First-principles data

CaBeGe in P-6m2; r2SCAN; volume 19.5 Å³ per atom
CdSb2O4 in P4_2/mbc, temperature: 900, bands: hse06, carriers: holes, doping: 19; AMSET without the carriers' screening of phonons (r²SCAN's bands fitted to HSE06's, with spin-orbit coupling); Seebeck coefficient with 10¹⁹ holes per cm³ at 900 K by AMSET 579 μV/K; peak power factor with holes at 900 K by AMSET 3.7 μW/(cm K²); peak power factor with holes at 900 K by AMSET along the best axis 4.1 μW/(cm K²); ratio of the best axis's peak power factor with holes at 900 K by AMSET to the worst axis's at that doping 1.3; peak figure of merit with holes at 900 K for an assumed lattice 0.29
Re6RuOs in P-6m2; time-dependent r²SCAN; main peak of electron energy loss by TDDFT 29.4 eV
CaMnSiS4 in C2/c; r2SCAN; density 2.65 g/cm³; cohesive energy 4.41 eV/atom
ZnGa12As2Te13 in Cm; r²SCAN+rVV10; energy of formation -0.40 eV per atom
Rb2CuNbTe4 in Pca2_1; r2SCAN; net moment 0.00 μB per atom
Lu2Rh3Al9 in Cmcm; r2SCAN; Fermi velocity 4.82 10⁵ m/s
MgZnSe2 in R3m, temperature: 300; Boltzmann equation in r²SCAN+rVV10; mean lattice thermal conductivity in r2SCAN with dispersion forces at 300 K 13.7 W/(m K); lattice thermal conductivity in its worst direction at 300 K by the Boltzmann equation in r2SCAN 12.49 W/(m K); ratio of the best direction's lattice thermal conductivity to the worst's at 300 K by the Boltzmann equation in r2SCAN 1.14; mean width of the phonons, as a share of their frequency, at 300 K by the Boltzmann equation in r2SCAN 0.77 %; share of the lattice thermal conductivity that is tunnelling between modes at 300 K by the Boltzmann equation in r2SCAN 0.53 %
cadmium thioaluminate (CdAl2S4) in Cmcm; r2SCAN; bulk modulus 33 GPa [expt.: CdAl2S4 (tetragonal, I-4): bulk modulus = 44.6 GPa]
Ga2AlV3O12 in P-1; r²SCAN with the gap of HSE06, with independent particles; film's extinction coefficient k at 193 nm 1.10; film's refractive index n at 193 nm 2.21
Cu2MnTe2 in R-3m; Meep, on r²SCAN with the gap of HSE06; wire-grid extinction ratio at 193 nm 26.3 dB; wire-grid transmittance at 193 nm 30 %
ThHfZr4Ge2O16 in P2; r2SCAN; energy of formation -3.31 eV per atom
strontium peroxide (SrO2) in Pna2_1; rev-vdW-DF2; energy of formation -2.11 eV per atom [expt.: SrO2 (I4/mmm): formation enthalpy = -633.6 kJ/mol (298 K, Kubaschewski thermochemical tables)]
tungsten aluminum boride MAB phase, gap: HSE06, wavelength: 365, period: 100, width: 30, height: 180; Meep, on r²SCAN; wire-grid extinction ratio at 365 nm 62.5 dB; wire-grid transmittance at 365 nm 51 %
Sc17Ti18N36 in I-4m2, wavelength: 633, thickness: 10; PBEsol; contrast of the reflectance between polarisations at 633 nm 3 points; mean absorption of a small sphere in water from 400 to 700 nm 12.7 μm² per μm³; mean absorption of a small sphere in water from 700 to 1350 nm 19.6 μm² per μm³; mean ε2 of the transitions between bands from 800 to 2500 nm 8.2
Tl2HgS4 in P-42m; r²SCAN+rVV10; net moment 0.00 μB per atom
CuZnAsO4 in P3_1, temperature: 300; r²SCAN+U; lattice thermal conductivity along c at 300 K by the Boltzmann equation in r2SCAN+U 0.59 W/(m K)
CrSiS3 in P-1; HSE06; theoretical least direct gap 1.96 eV
RaZrO3 in Pm-3m; r2SCAN; density 7.93 g/cm³; energy above competing phases -53 meV/atom; cohesive energy 6.65 eV/atom
Ta3Ir4Al in P4/mmm; r²SCAN, Reuss's bound at 300 K; Reuss bulk modulus at 300 K by r2SCAN 275.8 GPa
Pd6Zn5 in I4/mmm; r2SCAN; volume 14.0 Å³ per atom
Ba2GeSb4S10 in P42/mbc; an optimally tuned hybrid (PBE-based); tuned share of exact exchange at short range 24.5 %; spread of the Wannier function that it's tuned on 2.34 Å²
CaMgSnO4 in P2_1/c; r2SCAN; bulk modulus 150 GPa
indium(III) selenide (In2Se3) in P-3m1; r²SCAN+rVV10; shear modulus 18 GPa; Young's modulus 46 GPa
In2WN4 in I-42d; r²SCAN+rVV10; net moment 0.00 μB per atom
Ta2Zn3Al14Si in C2/m; r2SCAN; width of the hyperbolic range of photon energy 0.00 eV; chroma C* 0.0; lightness L* 89; redness a* 0.00; yellowness b* 0.0; least plasma energy over polarisations 3.61 eV
Ba2Pb in C2/m; HSE06; theoretical band gap 0.00 eV
Na2Cd3GeTe3Se3 in P1; r2SCAN; energy of formation -0.68 eV per atom
Rb4K2O in I4/mmm; r2SCAN; density 1.69 g/cm³; energy above competing phases 55 meV/atom; cohesive energy 1.52 eV/atom
wurtzite boron arsenide; HSEsol; energy of formation -0.12 eV per atom
BaN2 in C2/c; r2SCAN; net moment 0.00 μB per atom
LiMg2GeP3 in Cc; r2SCAN; shear modulus 35 GPa; Young's modulus 88 GPa